Crystal; Space group; measured; Theory; V/N [Å3/atom]
AsMn2Ni; Cmcm, orthorhombic; -; r²SCAN; 14.4
AuCs; P63/mmc, hexagonal; AuCs (Pm-3m): volume = 38.60 Å³/atom (293 K, diffraction); PBE; 51.2
F12Fe3Li4; P1, triclinic; -; r2SCAN+U; 11.0
Rb2Ti2O5; C2/m; -; r²SCAN; 16.6